{"formula": "Al5Fe", "sg": "P-62m", "case": "↑↓↑↓ spin stacking of (10-11) planes", "xc": "DFT-LDA", "mean density of states in a window of roughly ±0.4 eV centred on E_F [states/eV per atom]": 0.497, "maximum local spin moment [Bohr magnetons]": 0.001}
{"formula": "Sb4S3", "sg": "R-3m", "xc": "r²SCAN-L", "mean density of states in a window of roughly ±0.4 eV centred on E_F [states/eV per atom]": 0.101}
{"formula": "alpha-molybdenum monoboride", "case": "external pressure of 6 GPa", "xc": "r2SCAN meta-GGA", "calculated energy gap [eV]": 0.0, "experimental value": "MoB (α, I41/amd) at ambient pressure: band gap 0 eV (metallic, no gap)"}
{"formula": "IrNi3Zr2", "sg": "R-3m", "xc": "r2SCAN meta-GGA", "mean density of states in a window of roughly ±0.2 eV centred on E_F [states/eV per atom]": 0.811}
{"formula": "Br2Cl4Rb2S", "sg": "I4/mmm", "xc": "DFT (PBEsol)", "average electron effective mass [mₑ]": 0.44}
{"formula": "cubic monocalcium silicate perovskite", "xc": "HSE06 hybrid DFT", "average electron effective mass [mₑ]": 0.37}
{"formula": "Ge3Mg4Sr", "sg": "P4/mmm", "xc": "rev-vdW-DF2", "remark": "doubtful: it includes the strain energy of another functional's geometry", "heat of formation [eV per atom]": -0.4}
{"formula": "CaF6NaSc", "sg": "P3", "xc": "r²SCAN+rVV10", "calculated minimum direct band gap [eV]": 7.027}
{"formula": "carbonyl sulphide", "sg": "R3m", "case": "external pressure of 3 GPa", "xc": "HSE06+D3", "volume strain ε_V [%]": -23.80}
{"formula": "wolframite-type nickel(II) molybdate", "sg": "P2/c", "case": "biaxially strained by -2% in the (001) plane", "xc": "GW (G0W0 from r²SCAN)", "calculated energy gap [eV]": 2.4, "experimental value": "unstrained NiMoO4 (P2/c): band gap 1.7 eV (polycrystal, 295 K, optical reflectance edge)"}
{"formula": "Pt6Al", "sg": "R-3", "xc": "MS-PBEl", "mean density of states in a window of roughly ±0.2 eV centred on E_F [states/eV per atom]": 0.809}
{"formula": "ordered Sc0.75Al0.25N", "sg": "R-3m", "xc": "SevenNet-0 (machine-learned potential)", "average volume per atom [Å³/atom]": 11}
{"formula": "stannite-type CuInMn2Se4", "sg": "I-42m", "xc": "TASK", "maximum local spin moment [Bohr magnetons]": 4.431}
{"formula": "As3BrCl14", "sg": "I4/m", "xc": "r²SCAN+rVV10", "remark": "doubtful: it includes the strain energy of another functional's geometry", "heat of formation [eV per atom]": -0.6}
{"formula": "Hf2O6PbSr", "sg": "Pmma", "case": "Pmma ordering, 67% unlike pairs", "xc": "MACE-MPA-0 (machine-learned potential)", "average volume per atom [Å³/atom]": 14}
{"formula": "Pt2PdSe6", "sg": "P-31m", "case": "P-31m order with 67% unlike pairs", "xc": "HSE06+D3(BJ)", "calculated energy gap [eV]": 0.0}